wurtzite CdSe (P6_3mc), at a pressure of 1 GPa by PBEsol -> volume 27.7 Å³/atom; vs experiment: CdSe (P63mc) at ambient pressure: volume = 28.05 Å³/atom (diffraction)
tetragonal rutile SnO2, uniaxial strain ε = -1% along [001] by PBEsol -> volume 12.2 Å³/atom; vs experiment: unstrained SnO2 (P42/mnm): volume = 11.92 Å³/atom (diffraction)
trigonal Al2 La1 Sb2 (P-3m1) by PBE -> volume 27.6 Å³/atom
ilmenite-type CdTiO3 by PET-OMAD-S (machine-learned potential) -> volume 11.7 Å³/atom; vs experiment: volume = 11.85 Å³/atom (diffraction)
tetragonal Al1 As1 In2 P2 (I-4m2) by LDA -> volume 23.8 Å³/atom
tetragonal Ge5 Si1 (I-4m2) by PBEsol -> volume 22.3 Å³/atom
cubic TiH2 by PBEsol -> volume 7.0 Å³/atom; vs experiment: volume = 7.25 Å³/atom (diffraction)
fluorite-type PtAl2 (Fm-3m), (110) biaxial strain, ε = +2.4% by PBEsol -> volume 17.3 Å³/atom; vs experiment: unstrained PtAl2 (Fm-3m): volume = 17.20 Å³/atom (diffraction)
WC-type MoP, at a pressure of 8 GPa by PBEsol -> volume 13.7 Å³/atom; vs experiment: MoP (P-6m2) at ambient pressure: volume = 14.35 Å³/atom (diffraction)
trigonal Al1 N3 Sc2 (P-3m1) by MACE-MPA-0 (machine-learned potential) -> volume 10.5 Å³/atom
2H-SiC (P63mc), +1.6% biaxial strain in the (11-20) plane by PBE+D4 -> volume 10.6 Å³/atom; vs experiment: unstrained SiC (P63mc): volume = 10.34 Å³/atom (diffraction)
B1 MgO by CHGNet 0.3.0 (machine-learned potential) -> volume 9.6 Å³/atom; vs experiment: volume = 9.35 Å³/atom (300 K, diffraction)
In2AlSb2As (I-4m2) by r2SCAN -> volume 31.0 Å³/atom
trigonal C1 N1 Nb2 (P3m1) by optB88-vdW -> volume 13.9 Å³/atom
tetragonal Al1 As2 Ga2 N1 (I-4m2), (001) biaxial strain, ε = -1% by PET-OMAD-S+D3(BJ) (machine-learned potential) -> volume 17.8 Å³/atom
tetragonal C2 Hf1 Zr1 (P4/mmm) by r2SCAN -> volume 12.8 Å³/atom